Simulation summary

## gold diantimonide in Pnnm, keeping the PdSb2 lattice
DFT-HSE06 results
computed energy band gap: 0.00 eV
measured: unstrained AuSb2 (Pa-3): band gap 0 eV (a metal, no gap)